Calculated properties

MoC [P63/mmc] by DFT-PBE -> enthalpy of formation -0.04 eV/atom [experiment: MoC (phase not stated): formation enthalpy -8.368 kJ/mol (298 K)]
CrTiN2 [P4/mmm] by DFT-PBE -> net spin moment 0.62 μ_B/atom
BaGa2Al2 [C2/m] by DFT-PBE (remark: doubtful) -> electronic DOS in a window of about ±0.2 eV centered on the Fermi energy 0.285 states/eV per atom
Sr [Im-3m] by LAK -> electronic DOS in a window of about ±0.2 eV centered on the Fermi energy 1.665 states/eV per atom, average electron speed at the Fermi level 3.135 10⁵ m/s
TaWTe4, atomically thin sheet, under an in-plane biaxial strain of -1.5% by DFT-r2SCAN -> electronic DOS in a window of about ±0.2 eV centered on the Fermi energy 0.571 states/eV per atom
TiWAl [P-6m2] by DFT-PBEsol -> density of states at the Fermi level 0.454 states/eV per atom, average electron speed at the Fermi level 5.028 10⁵ m/s
L12 Pt3Mn [Pm-3m], spins antiparallel between neighbouring (111) planes by DFT-PBEsol (remark: doubtful: it includes the strain energy of another functional's geometry) -> energy relative to the FM-initialized state 191.9 meV per Mn atom
TaWC2 [P4/mmm], biaxial ε∥ = +1.5%, (001) plane by DFT-PBEsol -> min. optical phonon freq. at Γ (imag. as negative) 109.8 cm-1
ordered Hf0.25Zr0.75O2 [Pmm2], biaxial ε∥ = -1.6%, (100) plane by PET-MAD-S 1.6+D3(BJ) (machine-learned potential) -> E(ε) − E(0) 5.750 meV/atom, mean in-plane stress σ∥ (positive = tensile) -5.354 GPa
Ga3Al2N2As3 [Imm2] by PET-MAD-S 1.6 (machine-learned potential) -> G_VRH 57.86 GPa, VRH-averaged elastic modulus E 144.4 GPa, Poisson's ratio νH in the Hill approximation 0.248, longitudinal sound speed in the polycrystalline material 5.918 km/s, aggregate shear-wave velocity VS 3.425 km/s, elastic Debye temperature θD 437.1 K
Fe2CoNi3B6 [Amm2], biaxial ε∥ = -0.75%, (010) plane by SevenNet-l3i5 (machine-learned potential) -> volume 8.0 Å³/atom
W6PtAl [Pm-3] by EAM (force field) (remark: without LO-TO splitting) -> highest Γ-point phonon frequency 287 cm-1
Ir2Si [P63/mmc], on the lattice of Ni2Si by DFT-r2SCAN -> mean nearest-neighbour (NN) spacing 2.311 Å, average first-shell bond length around the Ir site 2.499 Å
Pt2Al9 [P2_1/c], biaxial ε∥ = +2.25%, (001) plane by DFT-PBE -> electronic DOS in a window of about ±0.4 eV centered on the Fermi energy 0.286 states/eV per atom
B2AlP3 [Imm2] by HSE06@PBE -> calculated band gap 1.12 eV
TiRuC [P-62m] by PET-MAD-S 1.6 (machine-learned potential) -> enthalpy of formation -0.40 eV/atom
SrAl2HfO6 [I-42m] by DFT-PBEsol -> volume 10.1 Å³/atom
ZnTe [P6222] by DFT-PBE -> G_VRH 25.64 GPa, VRH-averaged elastic modulus E 65.30 GPa, Poisson's ratio νH in the Hill approximation 0.273, longitudinal sound speed in the polycrystalline material 3.697 km/s, aggregate shear-wave velocity VS 2.064 km/s, elastic Debye temperature θD 229.1 K [experiment: ZnTe (F-43m): shear modulus 23.4 GPa, Young's modulus 61.1 GPa, Poisson's ratio 0.3, longitudinal speed of sound 3.8 km/s (298 K), Debye temperature 225 K (from low-temperature elastic constants, on a single crystal)]
Sb2AlAs3 [P3m1] by DFT-PBE -> volume 32.5 Å³/atom
Ni2TiO4 [Fd-3m] by DFT-PBEsol -> net spin moment 0.57 μ_B/atom
ZnTlGaO4 [R3m], -1% [11-20] uniaxial strain by HSE03 -> calculated smallest valence-to-conduction band gap at the same k-point 1.545 eV
ordered PbS0.375Se0.625 [Pm], biaxial ε∥ = -1.6%, (001) plane by rev-vdW-DF2 -> volume 27.5 Å³/atom
AlN [Fm-3m] by MACE-MPA-0 (machine-learned potential) -> volume 8.3 Å³/atom [experiment: AlN (P63mc): volume 10.43 Å³/atom (diffraction)]
AlGaN2 [P3m1], -1.5% uniaxial strain along [1-100], other dimensions held by DFT-PBE -> average electron effective mass 0.23 m_e